PBEsol+D3(BJ) run on SiS2-type beryllium iodide finished: theoretical widest gap near the Fermi level = 3.836 eV, theoretical gap between filled and empty levels = 3.836 eV
HSE06@PBE run on Mo2S3Se (P2_1/m), Te on the Se site (Te_Se), 1 out of 4 finished: theoretical widest gap near the Fermi level = 1.215 eV, theoretical gap between filled and empty levels = 1.215 eV; vs experiment: Mo2S3Se (alloy, P63/mmc): optical gap = 1.79 eV (1 layer, photoluminescence)
DFT (PBEsol) run on CdZnSe2 (P3m1) finished: theoretical widest gap near the Fermi level = 0.634 eV, theoretical gap between filled and empty levels = 0.634 eV; vs experiment: CdZnSe2 (alloy, F-43m): band gap = 2.1 eV (experimental value quoted from Adachi's 2009 compilation)
r²SCAN0 run on Na2Sb4O11 (R-3c), neutral O vacancy (V_O) (site 3 of 3), 34-atom supercell finished: theoretical widest gap near the Fermi level = 2.841 eV, theoretical gap between filled and empty levels = 2.841 eV
DFT (PBE) run on MnZnS2 (Cm), neutral Zn self-interstitial (Zn_i), 32-atom supercell finished: theoretical widest gap near the Fermi level = 0.352 eV, theoretical gap between filled and empty levels = 0.000 eV
HSE03 run on Hf2ZrSnO8 (Pmmm) finished: theoretical widest gap near the Fermi level = 3.849 eV, theoretical gap between filled and empty levels = 3.849 eV
vdW-DF2 run on WMoSe4 (Pmmn), neutral Mo-on-W antisite, 24-atom cell finished: theoretical widest gap near the Fermi level = 0.930 eV, theoretical gap between filled and empty levels = 0.930 eV; vs experiment: Mo0.5W0.5Se2 (monolayer, P63/mmc): optical gap = 1.57 eV (monolayer, 300 K, photoluminescence)
HSE03 run on GaAl5As6 (P3m1) finished: theoretical widest gap near the Fermi level = 1.819 eV, theoretical gap between filled and empty levels = 1.819 eV
hybrid DFT (HSE06) run on rock-salt zinc oxide finished: theoretical widest gap near the Fermi level = 2.665 eV, theoretical gap between filled and empty levels = 2.665 eV; vs experiment: ZnO (P63mc): band gap = 3.37 eV (300 K)
RPBE run on GeSi2N4 (P2_1/m) finished: theoretical widest gap near the Fermi level = 3.652 eV, theoretical gap between filled and empty levels = 3.652 eV
DFT (PBEsol) run on SrCaTi2O6 (I-42m), neutral Ti-on-Sr antisite, 40-atom cell (remark: doubtful: the moment doesn't fit the electron count, so bands are partly filled on this k-mesh) finished: theoretical widest gap near the Fermi level = 2.128 eV, theoretical gap between filled and empty levels = 0.000 eV
HSEsol run on YGaAl2N4 (P3m1), neutral O interstitial defect (O_i), 32-atom supercell finished: theoretical widest gap near the Fermi level = 3.224 eV, theoretical gap between filled and empty levels = 3.224 eV
DFT (PBE) run on indium(I) bromide (Cmcm), Cd on the In site (Cd_In), 1 out of 12 finished: theoretical widest gap near the Fermi level = 0.451 eV, theoretical gap between filled and empty levels = 0.000 eV; vs experiment: InBr (Cmcm): band gap = 2.13 eV (an indirect exciton gap, at 2 K, by wavelength-modulated absorption, on a single crystal)
revPBE+D3(BJ) run on MgZnSn2O6 (R3) finished: theoretical widest gap near the Fermi level = 2.019 eV, theoretical gap between filled and empty levels = 2.019 eV
r²SCANh run on eitelite Na2MgC2O6 finished: theoretical widest gap near the Fermi level = 6.303 eV, theoretical gap between filled and empty levels = 6.303 eV
HSEsol run on GaSc3O6 (R-3), neutral Ga vacancy (V_Ga), 40-atom supercell finished: theoretical widest gap near the Fermi level = 4.474 eV, theoretical gap between filled and empty levels = 0.000 eV, net spin moment of the cell = 3 μB, largest spin moment on one atom = 0.425 μB
hybrid DFT (HSE06) run on HfZrS4 (C2/m) finished: theoretical widest gap near the Fermi level = 1.714 eV, theoretical gap between filled and empty levels = 1.714 eV
vdW-DF-cx run on calcite-type chromium borate finished: theoretical widest gap near the Fermi level = 1.381 eV, theoretical gap between filled and empty levels = 1.381 eV
hybrid DFT (HSE06) run on GeSiC2 (P3m1), neutral C vacancy (next to 4 Ge), 32-atom cell finished: theoretical widest gap near the Fermi level = 0.607 eV, theoretical gap between filled and empty levels = 0.000 eV
LAK run on Hf2ZrGeO8 (P2/m) finished: theoretical widest gap near the Fermi level = 3.514 eV, theoretical gap between filled and empty levels = 3.514 eV
HSE06+D3(BJ) run on Cd2Zn2S3Se (P3m1), neutral Se vacancy (V_Se) (next to 4 Cd), 48-atom supercell finished: theoretical widest gap near the Fermi level = 2.123 eV, theoretical gap between filled and empty levels = 2.123 eV
vdW-DF-cx run on ScGe2SbTe5 (P3m1), Se on the Te site (Se_Te) (next to 3 Sb), 1 out of 20 finished: theoretical widest gap near the Fermi level = 0.327 eV, theoretical gap between filled and empty levels = 0.327 eV
DFT (PBE) run on Cd2SSe (P3m1), As on the Se site (As_Se) (site 2 of 4), 8.33% As doping finished: theoretical widest gap near the Fermi level = 0.406 eV, theoretical gap between filled and empty levels = 0.000 eV
HSE06@PBE run on PbCdSSe (R3m) finished: theoretical widest gap near the Fermi level = 1.208 eV, theoretical gap between filled and empty levels = 1.208 eV